Simulation summary

| Formula | Space group | System | Functional | Remark | Result | measured |
|---|---|---|---|---|---|---|
| orthorhombic YHfSnN3 | Pnma, orthorhombic | - | PET-MAD, harmonic, on a structure that the potential relaxed and DFT didn't | - | lowest Γ-point optical phonon frequency from a machine-learned potential (negative if imaginary) 13 cm^-1; ML-potential frequency of the top Gamma-point phonon excluding the LO shift 636 cm^-1; minimum phonon frequency over cell-doubling q-points with a machine-learned interatomic potential (negative values denote imaginary frequencies) 9 cm^-1; imaginary soft-mode frequency from an ML potential (most negative value, 0 if none) 0 cm^-1; highest phonon frequency from a machine-learned interatomic potential 654 cm^-1; MLIP-predicted mean phonon wavenumber 307 cm^-1 | - |
| rhombohedral Ba2Si(BF4)2F6 | R3, rhombohedral | - | r²SCAN | - | average volume per atom 14.2 Å3/atom | - |
| tetragonal KMn2P2 | I4/mmm, tetragonal | - | r²SCAN | - | mass density 3.36 g/cm3; formation energy ΔE_cp relative to the most competing phases -36 meV atom⁻¹; atomisation energy per atom 3.49 eV/atom; Fermi-level density of states 0.33 per eV per atom | - |
| tetragonal CaCu3O4 | P4/mmm, tetragonal | - | r2SCAN+U | - | mass density 5.08 g/cm3 | - |
| hexagonal Y2Al | P6_3/mmc, hexagonal | - | r²SCAN | - | mass density 4.25 g/cm3; atomisation energy per atom 4.27 eV/atom; Fermi-level density of states 1.053 per eV per atom | Y2Al (Pnma): density 4.344 g/cm³ (X-ray density) |
| orthorhombic NaSbO3 | Ima2, orthorhombic | non-spin-polarized | r²SCAN | - | enthalpy of formation -1.43 eV/atom | - |
| triclinic HgThMoSe6 | P1, triclinic | - | r2SCAN+rVV10 | - | average volume per atom 27.4 Å3/atom | - |
| trigonal BC3N | P3m1, trigonal | - | r²SCAN | - | theoretical band gap 0.00 eV | - |
| orthorhombic CuTi2SbO6 | Amm2, orthorhombic | - | r2SCAN+rVV10 | - | enthalpy of formation -2.34 eV/atom | - |
| GeMoO5 | Ima2 | - | r²SCAN | - | mass density 4.17 g/cm3; atomisation energy per atom 5.29 eV/atom | - |
| tetragonal CaI2 | P4_2/mnm, tetragonal | - | r2SCAN+rVV10 | - | mass density 3.90 g/cm3; formation energy ΔE_cp relative to the most competing phases 44 meV atom⁻¹; atomisation energy per atom 3.51 eV/atom | CaI2 (P-3m1): density 3956 kg/m³, or 3.956 g/cm³ (298 K), cohesive energy 224.7 kcal/mol, or 3.248 eV per atom |
| hexagonal Ac2O2Se | P6_3/mmc, hexagonal | - | r2SCAN+rVV10 | - | magnetic moment per atom 0.00 Bohr magnetons per atom | - |
| rhombohedral MgMnO3 | R-3, rhombohedral | double counting: following, bands: pbesol, kelvin: 600 | PBEsol+DMFT at 600 K | - | relative DMFT spectral weight of the magnetic ions at the poorer gap edge (taken as 0 for no gap or a gap set by a wide band) 55 % | - |
| rhombohedral AcCoNi2 | R-3m, rhombohedral | - | r²SCAN | - | max. atomic moment 1.99 μB; J_s 0.00 T; abs((N_↑ − N_↓)/(N_↑ + N_↓)) at E_F 0.00 %; E(lowest non-FM order) − E(FM) -23.8 meV per magnetic atom | - |
| cubic Hf12Zr3CrC16 | Im-3m, cubic | - | r²SCAN | - | max. atomic moment 2.28 μB; J_s 0.00 T; abs((N_↑ − N_↓)/(N_↑ + N_↓)) at E_F 0.00 %; E(lowest non-FM order) − E(FM) -8 meV per magnetic atom | - |
| monoclinic SiP2O7 | P2_1, monoclinic | non-spin-polarized | r²SCAN | - | enthalpy of formation -2.44 eV/atom | - |
| CoF3 | C2/c | - | HSE06 | - | average volume per atom 12.9 Å3/atom | CoF3 (R-3c): volume 12.09 Å³/atom (diffraction) |
| tetragonal CdSn2Sb2 | I4_1/amd, tetragonal | - | r2SCAN+rVV10 | - | enthalpy of formation -0.02 eV/atom | - |
| trigonal Nb4VN6 | P-31m, trigonal | - | r²SCAN | the magnetic order is undecided | magnetic moment per atom 0.09 Bohr magnetons per atom | - |
| orthorhombic Na2BaSiO4 | Pnma, orthorhombic | - | r²SCAN | - | magnetic moment per atom 0.00 Bohr magnetons per atom | - |
| trigonal K3DyF6 | P-31m, trigonal | - | HSE06 | 4f levels left out | theoretical band gap 8.26 eV | - |
| hexagonal Nb3Mn3ZnSi2 | P-6, hexagonal | - | r²SCAN | - | magnetic moment per atom 0.92 Bohr magnetons per atom | - |
| tetragonal Li3FeN2 | P-4m2, tetragonal | - | HSE06 | - | theoretical band gap 2.61 eV | - |
| triclinic CoSbO2(PO4) | P-1, triclinic | - | r2SCAN+U+rVV10 | - | enthalpy of formation -1.88 eV/atom | - |